Calculated properties

Crystal	Space group	System	Theory	Remark	Result	experiment
La2AlGe2	Immm, #71	(121) face	r2SCAN+rVV10	-	surface formation energy 1.0 J/m2	-
Bi2Ir2O7	Fd-3m, #227	-	PBEsol	-	average surface energy of the equilibrium crystal shape 1.123 J/m2; flatness of the equilibrium crystal habit 1; Wulff shape elongation 1; Wulff shape sphericity Ψ 0.95; formation energy at a particle size of 5 nm -0.975 eV atom⁻¹	-
Nd2Ru2O7	Fd-3m, #227	-	r²SCAN	4f moments left out; the magnetic order is undecided	max. atomic moment 1.18 Bohr magnetons; magnetization 0.00 T	ordered moment 1.54 μB (cubic pyrochlore, for Nd, 0.4 K, powder neutron diffraction)
Ag2SnSe2S	Cmc21	-	r2SCAN+rVV10	-	theoretical minimum direct band gap 0.31 eV	-
Cu2GaAlO4	P-3m1, #164	-	r²SCAN	-	E_f -1.9 eV atom⁻¹	-
ReRu3	P63/mmc	(30-31) surface	r²SCAN	-	surface formation energy 3.3 J/m2	-
Ba2Ge2Te5	Pna21	-	r2SCAN+rVV10	-	E_f -1.0 eV atom⁻¹	-
YZrRh2	Fm-3m, #225	-	r²SCAN	-	incompressibility 142 GPa	-
SnGeS3	P21/c	(110) surface	r2SCAN+rVV10	-	surface formation energy 0.2 J/m2	-
HoNbB4	Pbam, #55	-	RPBE	-	DFT (RPBE) adsorption energy for N* -1.37 eV	-
Mg5Rh6Sb	Immm, #71	-	r2SCAN+rVV10	-	E_f -0.6 eV atom⁻¹	-
ilmenite-type ZnGeO3	-	-	DD-RSH-CAM with spin-orbit coupling	-	theoretical DD-RSH-CAM minimum direct gap minus fundamental gap 0.18 eV	-
Zn2Mo3O8	P6_3mc, #186	-	r2SCAN+U+rVV10	-	ρ 6.40 g cm⁻³; ΔE vs. competing phases 87 meV per atom	-
L12-ordered Fe3Pt	-	(111) face	r²SCAN	-	r2SCAN E_ads(H2S, molecular) -0.59 eV	-
Zr12Al8N3	R32	-	r²SCAN	the magnetic order is undecided	max. atomic moment 0.10 Bohr magnetons; magnetization 0.05 T; absolute DOS spin polarization at EF 16 %	-
Ti5Co	Cmcm, #63	-	r²SCAN	-	ρ 5.19 g cm⁻³; ΔE vs. competing phases 93 meV per atom; cohesive energy Ec 4.73 eV atom⁻¹; N(EF) 1.09 per eV per atom	-